Simulation summary

Q: What does DFT-r2SCAN give for In1 N3 Sc2 [P-3m1, No. 164] (-1% biaxial strain in the (10-10) plane)?
A: The direction-averaged hole mass mh (harmonic mean) is 0.430 mₑ, the total energy per atom referenced to zero strain is 3.346 meV per atom and the half-trace of the in-plane stress tensor (compression negative) is -4.644 GPa.

Task: estimate the DFT-HSE06 result for Mo2STe3 [Imm2].
Answer: computed band-gap energy 0.98 eV

Q: What does DFT-PBEsol give for Al6 As7 Ga1 [R3m, No. 160]?
A: The computed Eg^dir is 1.074 eV.

Task: estimate the DFT-PBEsol result for Ge1 Pt2 [P6₃/mmc, No. 194].
Answer: electronic density of states near the Fermi level (within about 0.2 eV) 0.558 states/eV per atom

Task: estimate the PET-OMat-S (machine-learned potential) result for cubic perovskite BaMoO₃.
Answer: longitudinal sound speed in the polycrystalline material 5.856 km/s, transverse sound velocity vt of the polycrystalline aggregate 2.953 km/s and Debye temperature ΘD from the average sound velocity 407.6 K

Task: estimate the DFT-PBE result for Cs2SnPbCl3Br3 [Pm] (at 1.5 GPa).
Answer: electron band mass 0.20 mₑ

Task: estimate the RPBE result for Ga3 In2 N6 Y1 [P3m1, No. 156].
Answer: electron band mass 0.12 mₑ

Q: What does MACE-MPA-0+D3(BJ) (machine-learned potential) give for Lu1 O3 Y1 [R32, No. 155]?
A: The volume is 14.0 Å3/atom.

Task: estimate the DFT-HSE06 result for Mg1 S1 [P6₃mc, No. 186].
Answer: computed band-gap energy 4.57 eV

Task: estimate the DFT-r2SCAN result for Al2 As2 In1 P1 [P3m1, No. 156].
Answer: formation energy from the elements -0.55 eV atom⁻¹

Task: estimate the PW91 result for As1 Fe4 P1 [P4mm, No. 99].
Answer: computed band-gap energy 0.00 eV

Task: estimate the DFT-PBE result for S6 Si2 Sn1 [C2, No. 5].
Answer: d_avg (S site to first-shell neighbours) 2.154 angstrom

Task: estimate the rSCAN result for SnZnS2 [P4/mmm] (remark: doubtful).
Answer: electronic density of states near the Fermi level (within about 0.2 eV) 0.184 states/eV per atom

Q: What does DFT-PBEsol give for 211 MAX phase Zr₂AlC (-0.5% uniaxial strain along [0001])?
A: The electronic density of states near the Fermi level (within about 0.2 eV) is 0.340 states/eV per atom, the total energy per atom referenced to zero strain is 0.294 meV per atom and the σ (uniaxial, tension positive) is -1.026 GPa.

Task: estimate the DFT-PBEsol result for Ge4 Pt1 [Ccce, No. 68].
Answer: electronic density of states near the Fermi level (within about 0.2 eV) 0.233 states/eV per atom

Q: What does DFT-PBE give for Hf2ZrCN2 [C2] (-2.4% biaxial strain in the (001) plane) (remark: doubtful)?
A: The total energy per atom referenced to zero strain is 23.19 meV per atom.

Q: What does DFT (LDA) give for B1 N1 [F-43m, No. 216] (+3% uniaxial strain along [111])?
A: The lowest optical phonon frequency at Γ (imaginary shown as negative) is 983.0 cm-1.

Task: estimate the LDA+SOC result for Ag1 W1 [Pm-3m, No. 221] (remark: doubtful: it includes the strain energy of another functional's geometry).
Answer: formation energy from the elements 1.12 eV atom⁻¹

Q: What does PBE+D3(BJ) give for S6 W2 Zr1 [P3m1, No. 156] (-1.5% biaxial strain in the (0001) plane)?
A: The total energy per atom referenced to zero strain is 7.043 meV per atom and the half-trace of the in-plane stress tensor (compression negative) is -4.081 GPa.

Q: What does DFT (LDA) give for In4S3Te3 [Immm] (at 2 GPa)?
A: The volume is 23.8 Å3/atom.

Task: estimate the SevenNet-0 (machine-learned potential) result for C2 Mo1 Re1 Se2 [P2/m, No. 10] (remark: doubtful: it relaxed to a cell whose proportions differ from the given one's by over 8%).
Answer: volume 16.3 Å3/atom

Task: estimate the optB88-vdW result for β-Bi₂Pd.
Answer: electronic density of states near the Fermi level (within about 0.2 eV) 0.425 states/eV per atom and mean Fermi velocity ⟨vF⟩ 8.448 10⁵ m/s

Task: estimate the DFT-r2SCAN result for Fe3 Mn2 Ni4 Pt1 [P4mm, No. 99].
Answer: net magnetic moment μ 1.98 μB per atom

Task: estimate the optB88-vdW result for Pb2 S1 Te1 [R-3m, No. 166] (+1% biaxial strain in the (11-20) plane, other dimensions held).
Answer: total energy per atom referenced to zero strain 1.979 meV per atom and half-trace of the in-plane stress tensor (compression negative) 0.963 GPa

Task: estimate the DFT-PBE result for příbramite (CuSbSe2) [Pnma] (-2% biaxial strain in the (010) plane).
Answer: computed band-gap energy 0.44 eV
When CuSbSe2 (Pnma) is measured, the optical gap is 1.04 eV (taken as an indirect gap, at an unstated temperature, by diffuse reflectance, on a powder).

Q: What does DFT-PBE give for Ba2 O6 Ti1 Zr1 [Pmm2, No. 25] (+1% biaxial strain in the (001) plane)?
A: The lattice parameter a is 4.180 angstrom, the b is 8.268 angstrom, the unit-cell edge length c is 4.183 angstrom, the crystal density is 5.855 g/cc, the average nearest-neighbour interatomic distance is 2.164 angstrom and the shortest bond length from Ti to its first coordination sphere is 1.820 angstrom.

Q: What does GW (G₀W₀@PBE) give for Ga1 N3 Sc2 [P-3m1, No. 164] (-2.4% uniaxial strain along [11-20])?
A: The computed Eg^dir is 2.858 eV.

Q: What does DFT-PBE give for NaSc2AuO4 [C2/m] (-1.6% uniaxial strain along [100])?
A: The lattice parameter a is 12.51 angstrom, the b is 3.266 angstrom, the unit-cell edge length c is 5.618 angstrom, the crystal density is 5.441 g/cc, the average nearest-neighbour interatomic distance is 2.071 angstrom and the shortest bond length from Sc to its first coordination sphere is 2.086 angstrom.

Task: estimate the DFT (LDA) result for C1 V1 [P-6m2, No. 187].
Answer: formation energy from the elements -0.16 eV atom⁻¹
Measurements on C1 V1 (NaCl type, Fm-3m) find a formation enthalpy of -100.9 kJ/mol.

Q: What does DFT-PBEsol give for Al1 Ga2 In1 O6 [R3, No. 146] (-3% uniaxial strain along [11-20], other dimensions held)?
A: The total energy per atom referenced to zero strain is 11.46 meV per atom and the σ (uniaxial, tension positive) is -11.86 GPa.

Q: What does DFT-PBE give for Cr1 Ge3 La1 [P6₃/mmc, No. 194]?
A: The electronic density of states near the Fermi level (within about 0.2 eV) is 0.384 states/eV per atom, the spin polarization near EF is -43.73 % and the highest spin magnetic moment among all atomic sites is 1.566 μB.
In the lab, it shows an ordered moment of 1.22 μB (hexagonal BaNiO3-type, for Cr, neutron diffraction).

Task: estimate the HSE06@PBE result for Al5 As6 In1 [Pmm2, No. 25] (on the lattice of GaAl5As6).
Answer: computed band-gap energy 1.84 eV